Calculated properties

orthorhombic GaAl$_3$P$_3$Sb in Pmm2
functional: OFR2
energy of formation: -0.45 eV per atom

L12 NbRu$_3$
functional: PET-OMat-S (machine-learned potential)
lowest optical phonon at the zone centre (negative if imaginary): 115.3 cm⁻¹

orthorhombic intermetallic LuPb in Cmcm
functional: PBEsol
lowest optical phonon at the zone centre (negative if imaginary): 31.73 cm⁻¹

orthorhombic intermetallic MoNi in Pmma, shear strain of +6.75% between the [001] and [100] directions
functional: PBEsol
density of states within about 0.2 eV of the Fermi level: 0.909 states/eV per atom
mean Fermi velocity: 3.188 10⁵ m/s
energy relative to the unstrained cell: 18.93 meV/atom
shear stress: 6.779 GPa

rhombohedral intermetallic Zr$_2$VW in R-3m
functional: v2-sregTM
density of states within about 0.4 eV of the Fermi level: 1.296 states/eV per atom
largest spin moment on one atom: 1.923 μB

monoclinic AlB$_3$As$_4$ in Cm
functional: rSCAN
remark: doubtful: it includes the strain energy of another functional's geometry
energy of formation: -0.06 eV per atom

hexagonal intermetallic AuZn$_2$Al$_6$ in P-62m, with the lattice vectors of NiZn$_2$Al$_6$
functional: HISS
calculated band gap: 0.00 eV

BaLa2HfO6 in R3
functional: r2SCAN
static permittivity: 19.3

Ge2BiNbO6 in R3
functional: rVV10
hole mass (harmonic mean over directions): 1.084 m_e
shear modulus (Hill average): 21.01 GPa
Young's modulus (Hill average): 54.38 GPa
elastic constant C11: 145.6 GPa
elastic constant C12: 72.03 GPa

monoclinic C$_2$H$_3$AgClN in P2$_1$/m, at 3 GPa
functional: optB88-vdW
calculated band gap: 2.94 eV

monoclinic calcium lead gallium oxide (CaPbGa$_2$O$_5$) in Cm
functional: Hartree-Fock
remark: doubtful: it includes the strain energy of another functional's geometry
energy of mixing from Ca2Ga2O5 and Pb2Ga2O5 in the Ima2 structure: 23.39 meV/atom

CdHg5S2Te4 in P3m1
functional: PBEsol
remark: without LO-TO splitting
top optical phonon: 256 cm⁻¹

tetragonal barium indium oxide (Ba$_3$In$_2$O$_6$) in I4/mmm, +1% isotropic strain within the (110) plane
functional: r2SCAN+D3(BJ)-ATM
mean electronic relative permittivity: 4.233
long-wavelength refractive index (mean over directions): 2.057

rhombohedral intermetallic Mg$_2$Ni$_3$In in R-3m
functional: WC
density of states within about 0.2 eV of the Fermi level: 0.645 states/eV per atom

trigonal W$_3$MoS$_3$Se$_5$ in P3m1, +1% isotropic strain within the (0001) plane
functional: r2SCAN+D3(BJ)
volume: 19.8 Å³ per atom

Ta2SiC in P63/mmc
functional: PBEsol
resistivity at 300 K: 15.4 μΩ cm

Hg2SiGeSe2 in Pc
functional: vdW-DF2
remark: doubtful: it relaxed to a cell whose proportions differ from the given one's by over 8%
mean electron mass: 0.43 electron masses

half-Heusler TiIrAs, +0.5% isotropic strain within the (001) plane
functional: TASK
calculated smallest direct gap: 1.444 eV

Ta4W5 in P-3m1
functional: rMS-RPBEl
density of states within about 0.2 eV of the Fermi level: 0.619 states/eV per atom

tetragonal strontium magnesium platinum germanide (SrMgPtGe$_2$) in I-4m2, +2.25% equibiaxial strain in (001), other strain components zero
functional: PET-MAD-S 1.6 (machine-learned potential)
remark: without LO-TO splitting
top optical phonon: 276 cm⁻¹

tetragonal barium calcium bismuth oxide (Ba$_3$Ca$_2$Bi$_2$O$_2$) in P-4m2, with the lattice vectors of Sr$_3$Ca$_2$Bi$_2$O$_2$
functional: HSE06
calculated smallest direct gap: 0.826 eV

AgV4GaC2 in P-6m2
functional: PBEsol
bulk modulus: 184 GPa

tetragonal intermetallic YTiRu$_2$ in P4/mmm
functional: r2SCAN
volume: 16.8 Å³ per atom

trigonal InGeCrF$_6$ in P3, under uniaxial strain of -0.75% in the [11-20] direction
functional: TPSSh
largest spin moment on one atom: 2.846 μB

trigonal calcium lanthanum palladium arsenide (CaLaPd$_2$As$_2$) in P-3m1, ε = +3.6% along [11-20], all other strain components zero
functional: r2SCAN
mean distance to the nearest neighbour: 2.744 Å
shortest distance from As to its first shell of neighbours: 2.527 Å
longest distance from As to its first shell of neighbours: 2.542 Å

hexagonal intermetallic Ta$_4$Mo$_3$ in P6/mmm
functional: SevenNet-l3i5 (machine-learned potential)
shear modulus (Hill average): 43.40 GPa
Young's modulus (Hill average): 122.5 GPa
elastic constant C11: 309.4 GPa
elastic constant C12: 226.9 GPa
elastic constant C13: 179.9 GPa
elastic constant C33: 289.9 GPa

rhombohedral scandium gallium aluminum nitride (ScGa$_2$Al$_2$N$_5$) in R3m, +1% isotropic strain within the (0001) plane
functional: PBEsol
volume: 11.7 Å³ per atom

YCo4Ga in F-43m
functional: LDA+SOC
net moment: 0.64 μB per atom
lab value: YCo4Ga (alloy, P6/mmm): saturation moment per atom = 0.7167 μB (4 K, magnetisation to 9 T)

monoclinic CdSbP in C2
functional: LMBJ
mean electron mass: 0.25 electron masses

tetragonal Na$_2$BiOF$_5$ in I4mm
functional: HSE06
density: 3.740 g/cm³
mean distance to the nearest neighbour: 2.104 Å
lattice constant a: 5.755 Å
lattice constant c: 9.814 Å
mean distance from the Na site to its 12 nearest neighbours: 3.048 Å

LiNbO3-type ZnSnO3 in R3c
functional: WC
remark: doubtful: it includes the strain energy of another functional's geometry
energy of formation: -1.61 eV per atom

rhombohedral Ga$_5$PSb$_4$ in R3m
functional: r2SCAN
density: 5.314 g/cm³
mean distance to the nearest neighbour: 2.562 Å
lattice constant a: 4.248 Å
lattice constant c: 51.98 Å
mean distance from the Ga site to its 4 nearest neighbours: 2.602 Å